First-principles data

Formula, Symmetry, Case, expt., Functional, Remark, Result
O3-type NaCrS2, "R-3m, No. 166", "neutral vacant Cr site (Va_Cr), 28 atoms/cell", -, HSE06 hybrid DFT, -, calculated largest spacing between adjacent energy levels near the Fermi level 1.674 eV; calculated HOMO-LUMO energy gap ΔEHL 0.000 eV; total spin magnetic moment of the cell 15 Bohr magnetons; maximum atom-resolved spin moment 3.079 Bohr magnetons
AlBN2, "Cm, No. 8", -, -, HSE06@PBE, -, calculated largest spacing between adjacent energy levels near the Fermi level 3.140 eV; calculated HOMO-LUMO energy gap ΔEHL 3.140 eV
CoSO4, "Cmcm, No. 63", "substitutional N impurity at the O site (N_O) (1-fold site), substituted fraction x = 1/24", -, r2SCAN meta-GGA, -, calculated largest spacing between adjacent energy levels near the Fermi level 0.631 eV; calculated HOMO-LUMO energy gap ΔEHL 0.631 eV
WMoS3Se, "P3m1, No. 156", -, -, r2SCAN+D3(BJ), -, calculated largest spacing between adjacent energy levels near the Fermi level 0.987 eV; calculated HOMO-LUMO energy gap ΔEHL 0.987 eV
Sb2SSeI2, "Pmc2_1, No. 26", -, -, PBE+D3(BJ), -, calculated largest spacing between adjacent energy levels near the Fermi level 1.306 eV; calculated HOMO-LUMO energy gap ΔEHL 1.306 eV
ZnS, "R3m, No. 160", "substitutional As impurity at the S site (As_S), doped at 1 in 16, biaxially strained by -1% in the (111) plane", "undoped ZnS (zincblende, F-43m): band gap = 3.7 eV (300 K)", DFT (PBE), -, calculated largest spacing between adjacent energy levels near the Fermi level 1.852 eV; calculated HOMO-LUMO energy gap ΔEHL 0.000 eV
Lu2CdS4, "Fd-3m, No. 227", -, "band gap = 2.5 eV (powder, 300 K, optical)", r2SCAN meta-GGA, -, calculated largest spacing between adjacent energy levels near the Fermi level 1.568 eV; calculated HOMO-LUMO energy gap ΔEHL 1.568 eV
MoSeS, "P-3m1, No. 164", -, "MoSeS (P3m1): band gap = 1.96 eV (film, 1 layer, 13 K, scanning tunnelling spectroscopy)", DFT (PBEsol), -, calculated largest spacing between adjacent energy levels near the Fermi level 0.654 eV; calculated HOMO-LUMO energy gap ΔEHL 0.654 eV
Li4Zn4As3P, "P-43m, No. 215", "substitutional Si impurity at the As site (Si_As), substituted fraction x = 1/6", -, r2SCAN meta-GGA, -, calculated largest spacing between adjacent energy levels near the Fermi level 0.970 eV; calculated HOMO-LUMO energy gap ΔEHL 0.000 eV
SnGeSi6, "P-42m, No. 111", "neutral Si-on-Ge antisite defect (Si_Ge), 32 atoms/cell", -, HSE06@PBE, -, calculated largest spacing between adjacent energy levels near the Fermi level 0.690 eV; calculated HOMO-LUMO energy gap ΔEHL 0.690 eV
stishovite (SiO2), P42/mnm, -, "optical gap = 8.75 eV (single crystal, 290 K, optical absorption threshold)", PBEsol+D3(BJ), -, calculated largest spacing between adjacent energy levels near the Fermi level 4.775 eV; calculated HOMO-LUMO energy gap ΔEHL 4.775 eV
Si6GeC5, "P31m, No. 157", -, -, HSE06@PBE, -, calculated largest spacing between adjacent energy levels near the Fermi level 2.323 eV; calculated HOMO-LUMO energy gap ΔEHL 2.323 eV
Mg2Zn2S3Se, "P3m1, No. 156", -, -, GLLB-SC, -, calculated largest spacing between adjacent energy levels near the Fermi level 3.712 eV; calculated HOMO-LUMO energy gap ΔEHL 3.712 eV
GeSi3O8, "C2, No. 5", "neutral vacant Si site (Va_Si) (site 2 of 2), 24 atoms/cell", -, PBE+D3, -, calculated largest spacing between adjacent energy levels near the Fermi level 2.791 eV; calculated HOMO-LUMO energy gap ΔEHL 0.928 eV
SrBiO2Cl, "Cmcm, No. 63", "substitutional Se impurity at the Cl site (Se_Cl), x_Se = 16.7%", undoped SrBiO2Cl (Cmcm): band gap = 3.5 eV (powder), HSE06 hybrid DFT, -, calculated largest spacing between adjacent energy levels near the Fermi level 3.176 eV; calculated HOMO-LUMO energy gap ΔEHL 1.087 eV; total spin magnetic moment of the cell 1 Bohr magnetons; maximum atom-resolved spin moment 0.588 Bohr magnetons
BaAu2O4, "I4_1/a, No. 88", "neutral vacant Ba site (Va_Ba), 28 atoms/cell", -, PBE+D3(BJ), -, calculated largest spacing between adjacent energy levels near the Fermi level 1.401 eV; calculated HOMO-LUMO energy gap ΔEHL 0.000 eV
ScInN2, "Pmn2_1, No. 31", -, -, DFT (PBEsol), -, calculated largest spacing between adjacent energy levels near the Fermi level 1.525 eV; calculated HOMO-LUMO energy gap ΔEHL 1.525 eV
Mg2Cd4ZnHgTe8, "Imm2, No. 44", -, -, DFT-LDA, -, calculated largest spacing between adjacent energy levels near the Fermi level 0.479 eV; calculated HOMO-LUMO energy gap ΔEHL 0.479 eV
H2CdGeO4, "Pm, No. 6", -, -, DFT (PBEsol), -, calculated largest spacing between adjacent energy levels near the Fermi level 1.351 eV; calculated HOMO-LUMO energy gap ΔEHL 1.351 eV
Sc2InN3, "I4/mmm, No. 139", -, -, HSE06 hybrid DFT, -, calculated largest spacing between adjacent energy levels near the Fermi level 1.634 eV; calculated HOMO-LUMO energy gap ΔEHL 1.634 eV
VCoSi, "F-43m, No. 216", "neutral vacant Co site (Va_Co), 24 atoms/cell", -, DFT (PBE), "doubtful: the moment doesn't fit the electron count, so bands are partly filled on this k-mesh", calculated largest spacing between adjacent energy levels near the Fermi level 0.269 eV; calculated HOMO-LUMO energy gap ΔEHL 0.000 eV
HfSiO4, "F-43m, No. 216", "neutral vacant Hf site (Va_Hf), 24 atoms/cell", undoped HfSiO4 (amorphous): band gap = 6.0 eV, HSE06@PBE, doubtful, calculated largest spacing between adjacent energy levels near the Fermi level 3.008 eV
InAlPAs, "R3m, No. 160", "neutral In-on-P antisite defect (In_P), 28 atoms/cell", -, DFT (PBEsol), "doubtful: the moment doesn't fit the electron count, so bands are partly filled on this k-mesh", calculated largest spacing between adjacent energy levels near the Fermi level 0.654 eV; calculated HOMO-LUMO energy gap ΔEHL 0.000 eV
Ga5AlAs6, "P3m1, No. 156", "neutral Al-on-Ga antisite defect (Al_Ga) (site 3 of 5), 36 atoms/cell", -, PBE0, -, calculated largest spacing between adjacent energy levels near the Fermi level 2.171 eV; calculated HOMO-LUMO energy gap ΔEHL 2.171 eV